At the DFT (PBEsol) level, MnBaSb2 in I4/mmm, #139 (+1% uniaxial strain along [110]) shows a maximum spin magnetic moment on a single atom of 3.631 μ_B, an E_strain of 0.650 meV atom⁻¹ and an applied uniaxial stress (σ > 0 for tension) of 0.710 GPa. Experimentally, MnBaSb2 (I4/mmm) has an ordered moment of 3.95 μB (for Mn, at 4 K, by neutron diffraction, on a single crystal).
According to DFT (PBEsol), MoHfCaO6 in P312, #149 has an atomic volume of 13.2 Å³ per atom.
At the rSCAN level, Hf2PbBaO6 in Pmm2, #25 shows a calculated minimum vertical band gap of 4.211 eV.
At the PET-OMat-S+D3(BJ) (machine-learned potential) level, Mo2VTaO11 in R3m, #160 shows a Voigt–Reuss–Hill shear modulus of 31.69 GPa, a Hill Young's modulus EH of 82.16 GPa, a stiffness matrix element C11 of 151.8 GPa, a stiffness matrix element C12 of 73.09 GPa, a stiffness matrix element C13 of 37.73 GPa and a stiffness matrix element C33 of 69.33 GPa.
At the HSE06@PBE level, ordered Ga0.875Al0.125P in P3m1, #156 shows a calculated bandgap energy of 2.14 eV.
At the DFT (PBEsol) level, ordered Hf0.5Ti0.5O2 in C2/m, #12 (+2.4% biaxial strain in the (001) plane, other dimensions held) (remark: doubtful) shows an E_strain of 17.62 meV atom⁻¹.
According to DFT (PBE), Al2GaInO6 in R3, #146 (+3% uniaxial strain along [1-100]) has an E_strain of 7.124 meV atom⁻¹ and an applied uniaxial stress (σ > 0 for tension) of 7.376 GPa.
According to WC, a nanosheet of TiNiCdTe4 (+1.5% biaxial strain in its plane) has a net magnetic moment μ of 0.00 μB/atom.
At the MACE-MPA-0 (machine-learned potential) level, AgLi3 in Fm-3m, #225 (+2.4% biaxial strain in the (001) plane, other dimensions held) shows an E_strain of 2.543 meV atom⁻¹ and an average of the two in-plane principal stresses (tension taken as positive) of 0.960 GPa.
At the DFT (PBE) level, Ni2CoRu in Cc, #9 (+1.2% uniaxial strain along [100]) shows a mean density of states in a window of roughly ±0.2 eV centred on EF of 1.448 states/eV per atom, a spin polarisation of the electronic states near the Fermi level of -32.44 %, a maximum spin magnetic moment on a single atom of 1.631 μ_B, an E_strain of 1.318 meV atom⁻¹ and an applied uniaxial stress (σ > 0 for tension) of 3.187 GPa.
At the PBE+D3(BJ) level, InGaS2 in R3m shows a stiffness matrix element C13 of 11.72 GPa, a stiffness matrix element C33 of 37.20 GPa and a stiffness matrix element C44 of 11.79 GPa.
At the PBE+D3(BJ) level, Cd4SSeTe2 in Pm, #6 shows an atomic volume of 30.9 Å³ per atom.
According to PET-MAD-S 1.6 (machine-learned potential), vacancy-ordered double perovskite cesium hexachlorotungstate(IV) has a bulk modulus K of 13 GPa.
According to DFT (r2SCAN), ilmenite-type zinc metastannate in R-3, #148 has a formation energy per atom of -1.72 eV/atom.
According to DFT (PBEsol), NbZr3O8 in P-4m2 (at 3 GPa) has an atomic volume of 10.7 Å³ per atom.
According to PBE+D3, KO3Br in R3m, #160 (-3% biaxial strain in the (0001) plane, other dimensions held) has a calculated minimum vertical band gap of 3.315 eV.
At the DFT (PBEsol) level, arsenopyrite iron sulfarsenide (-2.25% biaxial strain in the (001) plane) shows an average of the two in-plane principal stresses (tension taken as positive) of -10.43 GPa.
At the MACE-MPA-0 (machine-learned potential) level, ScGa3O6 in Cm, #8 shows an atomic volume of 11.6 Å³ per atom.
At the PBE+D3(BJ) level, Ga2SeS in P63mc shows a ρ of 4.475 g/cm³, a mean nearest-neighbor separation of 2.419 Å, a cell parameter a of 3.694 Å, a unit-cell edge length c of 15.73 Å and a mean bond length between the Ga site and its 4 nearest neighbours of 2.428 Å.
At the DFT-LDA level, alpha-cristobalite silicon dioxide shows a formation energy per atom of -3.02 eV/atom. As measured, it has a formation enthalpy of -909.5 kJ/mol (α-cristobalite, 298 K).
At the PET-OMat-S (machine-learned potential) level, Al6N3AsP2 in P31m, #157 shows a formation energy per atom of -0.65 eV/atom.
According to PET-OMat-S (machine-learned potential), PdCoFe2 in P4/mmm, #123 (-1.5% biaxial strain in the (001) plane) has a lowest zone-center optical phonon frequency (negative if imaginary) of 110.2 cm^-1.
At the HSEsol level, sinoite (disilicon dinitride oxide) shows a calculated minimum vertical band gap of 6.474 eV.
According to PET-OMat-S (machine-learned potential), CrCoB8 in C2/m has a formation energy per atom of -0.14 eV/atom.